Task: estimate the PBEsol result for CrO (#131) ((001)-plane biaxial strain: +1.6%, cell clamped out of plane).
Answer: largest single-site spin moment (m_max) 3.076 μ_B, E_strain 3.688 meV atom⁻¹ and mean in-plane stress (negative in compression) 3.742 GPa

Task: estimate the PBE+U result for Co3Ca5Ge4O16 (#2).
Answer: largest single-site spin moment (m_max) 2.740 μ_B

Q: What does r2SCAN give for Mn2BiGaO5 (P63/mmc)?
A: The largest single-site spin moment (m_max) is 4.500 μ_B.

Task: estimate the r2SCAN result for Cr3LiO8 (#58) (-1% [001] uniaxial strain) (remark: not the ground state).
Answer: largest single-site spin moment (m_max) 2.300 μ_B, E_strain 0.667 meV atom⁻¹ and applied uniaxial stress (σ > 0 for tension) -1.833 GPa

Task: estimate the r2SCAN result for CdMnSeTe (Cm) (+1.5% uniaxial strain along [100]).
Answer: largest single-site spin moment (m_max) 4.173 μ_B

Q: What does rev-vdW-DF2 give for TiCl3 (#162)?
A: The largest single-site spin moment (m_max) is 0.833 μ_B.

Task: estimate the PBE result for Zn3Ni2Rh7C3 (#51).
Answer: largest single-site spin moment (m_max) 0.550 μ_B

Q: What does LDA give for a 2D slab of VSn2S4Se2?
A: The largest single-site spin moment (m_max) is 0.736 μ_B.

Task: estimate the PBE+U result for FeSbO4 (#22).
Answer: largest single-site spin moment (m_max) 4.225 μ_B

Task: estimate the PBEsol result for Sr4MgCr3O10 (I-4m2) (remark: doubtful).
Answer: largest single-site spin moment (m_max) 2.468 μ_B

Q: What does r2SCAN give for SnMnN2 (#12)?
A: The largest single-site spin moment (m_max) is 4.430 μ_B.

Task: estimate the PBE+U result for Mo4Gd2Si5 (#72).
Answer: largest single-site spin moment (m_max) 6.910 μ_B

Task: estimate the optB88-vdW result for Fe2ZnMgF10 (#5) (remark: not the ground state).
Answer: largest single-site spin moment (m_max) 4.144 μ_B

Q: What does r2SCAN give for V2CoP4O14 (#2)?
A: The largest single-site spin moment (m_max) is 2.740 μ_B.

Q: What does r2SCAN give for MnNa2Cl4 (#55)?
A: The largest single-site spin moment (m_max) is 4.444 μ_B.

Q: What does LDA give for CrSiTe3 (#148)?
A: The largest single-site spin moment (m_max) is 2.824 μ_B.
In experiments on it, the ordered moment is 2.8 μB (rhombohedral van der Waals layered, single crystal, for Cr, 2 K, isothermal magnetization).

Q: What does LDA give for NiBr2 (#164)?
A: The largest single-site spin moment (m_max) is 1.345 μ_B.
In the lab, NiBr2 (R-3m) shows an ordered moment of 2 μB (for Ni).

Q: What does PBE give for Al4Ni12Mg13 (#217)?
A: The largest single-site spin moment (m_max) is 0.000 μ_B.

Task: estimate the r2SCAN result for NiCuCs4F8 (#123).
Answer: largest single-site spin moment (m_max) 1.780 μ_B

Q: What does PBE give for Ga16Ni7Hf6 (#225)?
A: The largest single-site spin moment (m_max) is 0.000 μ_B.

Task: estimate the vdW-DF-C09 result for MnBr2 (C2/m) (at 1.5 GPa).
Answer: largest single-site spin moment (m_max) 4.394 μ_B
In experiments on MnBr2 (trigonal, P-3m1) at ambient pressure, the ordered moment is 5 μB (for Mn, 1.35 K).

Task: estimate the PBE+D2 result for CuFeC2O6 (R-3) (-2.25% biaxial strain in the (0001) plane).
Answer: largest single-site spin moment (m_max) 3.673 μ_B

Q: What does HSEsol give for HfTi2VO8 (Pm) (+0.8% uniaxial strain along [100])?
A: The largest single-site spin moment (m_max) is 0.784 μ_B.

Q: What does PBE+U give for Eu2LiGe2 (#127)?
A: The largest single-site spin moment (m_max) is 6.750 μ_B.